Simulation summary

formula; symmetry; system; experiment; method; remark; result
orthorhombic ZrWS2; Pmm2; -3% [010] uniaxial strain; -; PBE; -; volume 16 Å³ per atom
orthorhombic SnZrSi2O8; Amm2; pressurized to 1.5 GPa; -; HSE06@PBE; -; calculated band gap 4.6 eV
ordered SnSe0.5Te0.5; -; isolated sheet, in-plane εxx = εyy = +3%; -; r2SCAN; -; "mean distance to the nearest neighbour 2.783 Å; height between the outermost atoms 3.054 Å; shortest distance from Sn to its first shell of neighbours 2.670 Å; longest distance from Sn to its first shell of neighbours 3.477 Å"
NbMoN2I2; P-6m2; -; -; optB88-vdW; -; calculated band gap 0.0 eV
trigonal Cd2Zn2S3Se; P3m1; +1.2% [1-100] uniaxial strain; -; HSE06@PBE; -; calculated smallest direct gap 1.621 eV
RuCoCu4Al6; P2/m; -; -; PBEsol; -; formation energy -0.2 eV per atom
Ni; Fm-3m; -; bulk modulus 190 GPa (polycrystal, 300 K); PBEsol; -; bulk modulus 231 GPa
orthorhombic CsAuO; Cmcm; -; -; PBEsol; doubtful; hole mass (harmonic mean over directions) 0.739 m_e
cubic ordered HgSe0.25Te0.75; P-43m; -2.4% [111] uniaxial strain; -; SevenNet-0+D3(BJ) (machine-learned potential); -; volume 33 Å³ per atom
CrTi2ZrN4; P2/m; -; -; PET-OMat-S (machine-learned potential); -; "shear modulus (Hill average) 134.2 GPa; Young's modulus (Hill average) 341.6 GPa"
TiPtS4; P2/m; -; -; PBE+D3(BJ); -; volume 18 Å³ per atom
tetragonal Co3Pt2Cu3; P4mm; -1% (001) biaxial strain; -; LDA; -; "density of states within about 0.2 eV of the Fermi level 0.897 states/eV per atom; spin polarisation near the Fermi level -51.42 %; largest spin moment on one atom 1.617 μB"
cubic RuPtAgAl; F-43m; -; -; PBEsol; -; "lattice constant a 6.158 Å; density 12.26 g/cm³; mean distance to the nearest neighbour 2.667 Å"
TaWCo6; P-6m2; +2% biaxial strain in the (10-10) plane; -; PBE; doubtful; energy relative to the unstrained cell 12.55 meV/atom
rhombohedral Nb5CN4; R-3m; -; -; PET-MAD-S 1.6 (machine-learned potential); -; formation energy -1.1 eV per atom
fluorite-type CoSi2; Fm-3m; -; C44 84 GPa (single crystal, 298 K, ultrasonic); LDA; -; elastic constant C44 97.68 GPa
cubic tetrairon nitride; Pm-3m; +1% [001] uniaxial strain; -; PBE; doubtful; "energy relative to the unstrained cell 0.108 meV/atom; uniaxial stress, positive in tension -0.111 GPa"
tetragonal CaCoNiAs2; I-4m2; +1% (110) biaxial strain; -; LDA; -; "density of states within about 0.2 eV of the Fermi level 0.877 states/eV per atom; spin polarisation near the Fermi level -21.08 %; largest spin moment on one atom 0.389 μB"
cadmium iodide; -; isolated sheet, in-plane εxx = εyy = +4%; -; MACE-MPA-0 (machine-learned potential); without LO-TO splitting; highest zone-center phonon frequency 120 cm⁻¹
Ag2MnSnS4; I-42m; -1% biaxial strain in the (001) plane; -; PBEsol; -; volume 22 Å³ per atom
SrZrGaSb; Amm2; +1% uniaxial strain along [100]; -; PBE; -; "density of states within about 0.2 eV of the Fermi level 0.652 states/eV per atom; mean Fermi velocity 3.436 10⁵ m/s; uniaxial stress, positive in tension 0.332 GPa"
tetragonal MnFe6Co; P4/mmm; -0.5% (001) biaxial strain; -; PBE; -; "lattice constant a 5.645 Å; lattice constant c 2.843 Å; density 8.230 g/cm³; mean distance to the nearest neighbour 2.446 Å; shortest distance from Co to its first shell of neighbours 2.458 Å; longest distance from Co to its first shell of neighbours 2.458 Å"
hexagonal ReMoO6; P6/mmm; +2% (10-10) biaxial strain; -; PBE; -; calculated band gap 0.0 eV
trigonal MgCd2CuO4; P3m1; -; -; MACE-MPA-0 (machine-learned potential); -; lowest optical phonon at the zone centre (negative if imaginary) 34.94 cm⁻¹
rock-salt yttrium arsenide; Fm-3m; -1.5% [001] uniaxial strain; -; PBE; without LO-TO splitting; highest zone-center phonon frequency 196 cm⁻¹
orthorhombic HfPtSi; Pnma; -; volume 15.91 Å³/atom (diffraction); PET-MAD-S 1.6 (machine-learned potential); -; volume 16 Å³ per atom
trigonal ordered Ga0.5Al0.5N; P3m1; uniaxially strained by +3.6% along [1-100], zero transverse strain; -; PBE; -; "mean distance to the nearest neighbour 1.941 Å; shortest distance from N to its first shell of neighbours 1.919 Å; longest distance from N to its first shell of neighbours 2.001 Å"
Sn2SrCaNb4O12; I4/mmm; -; -; MACE-MPA-0 (machine-learned potential); without LO-TO splitting; highest zone-center phonon frequency 679 cm⁻¹
trigonal Ga2InAlP4; P3m1; -; -; LDA; -; formation energy -0.4 eV per atom
tetragonal CeBC; I4mm; -; -; PET-OMat-S (machine-learned potential); -; formation energy 0.0 eV per atom
B20 iron monosilicide; -; -; -; PBEsol; -; volume 11 Å³ per atom
hexagonal Fe3SSe2; P63/mmc; -; -; LDA; doubtful: it includes the strain energy of another functional's geometry; energy relative to the P-6m2 order 8.965 meV/atom